Calculated properties

Task: estimate the TPSS result for CuV2 (space group #69) (+2.4% biaxial strain in the (001) plane).
Answer: ⟨vF⟩ 3.245 10⁵ m/s

Q: What does PET-OMat-S (machine-learned potential) give for Mn2Pd9Zr (space group #123)?
A: The lowest Γ-point phonon frequency excluding acoustic modes (imaginary reported as negative) is 72.61 cm-1.

Task: estimate the HSE result for beta-Li3PO4 (space group Pmn21) (-1% uniaxial strain along [100]).
Answer: theoretical Eg^dir 7.958 eV
In experiments on unstrained Li3PO4 (Pnma), the optical gap is 8.37 eV (single crystal, 78 K, optical absorption edge at K = 100 cm-1).

Task: estimate the evGW0@r2SCAN result for CdPb4S3Se2 (space group #139) (+2.4% uniaxial strain along [001]).
Answer: theoretical band gap 0.98 eV